Computed values

We ran DFT-PBEsol on LaPd2 in P6/mmm (-1% biaxial strain in the (0001) plane) and found that its volume per atom is 22 Å³ per atom.
When Li2AgSn intermetallic in F-43m is calculated with DFT-PBE, the lowest Γ-point phonon frequency excluding acoustic modes (imaginary reported as negative) is 118.4 1/cm.
We ran HSE06@PBE on strontium hafnium zirconium oxide (Sr3Hf2ZrO9) in P4/mmm and found that its calculated electronic band gap is 5.4 eV.
We ran DFT-r2SCAN on In4P2AsSb in P-4m2 (at 8 GPa) and found that its volume per atom is 26 Å³ per atom.
We ran DFT-PBEsol on GaAlB2N4 in R3m and found that its lowest Γ-point phonon frequency excluding acoustic modes (imaginary reported as negative) is 135.8 1/cm, its mean clamped-ion dielectric constant is 5.119, its zero-frequency electronic refractive index (directional average) is 2.263 and its signed birefringence (nε − nω) is 0.008.
When barium strontium hafnium oxide (BaSrHf2O6) in P4/mmm is calculated with RPBE (remark: doubtful: it includes the strain energy of another functional's geometry), the E_form is -3.2 eV atom⁻¹.
When zinc indium germanide (ZnInGe) in F-43m (fixed LiInGe cell) is calculated with revPBE, the calculated electronic band gap is 0.0 eV.
We ran DFT-PBE on Cu3Zn2 in R-3m (+1.5% biaxial strain in the (0001) plane) and found that its volume per atom is 13 Å³ per atom.
We ran DFT-PBEsol on MgZnGe2O6 in R3 (ε_[11-20] = -2.4%, uniaxial) and found that its c-axis lattice parameter is 13.91 angstrom, its density is 5.605 g/cm3, its mean nearest-neighbour (NN) spacing is 1.897 angstrom, its shortest Ge–neighbor distance in the first coordination shell is 1.858 angstrom, its longest Ge bond length in the first coordination shell is 1.974 angstrom and its avg. transverse strain εT is 0.749 %.
When europium scandium manganese phosphide (EuScMn4P4) in P2/m (ε_[010] = +2.4%, uniaxial) is calculated with SevenNet-0 (machine-learned potential), the volume per atom is 16 Å³ per atom.
When Ru4GeSi3 in R3 is calculated with DFT-r2SCAN, the lowest Γ-point phonon frequency excluding acoustic modes (imaginary reported as negative) is 152.9 1/cm.
When beta-GaAlO3 in C2/m is calculated with HSE06@PBE, the calculated electronic band gap is 4.9 eV. When GaAlO3 (alloy, R-3c) is measured, the band gap is 6.45 eV (film, XPS energy-loss onset).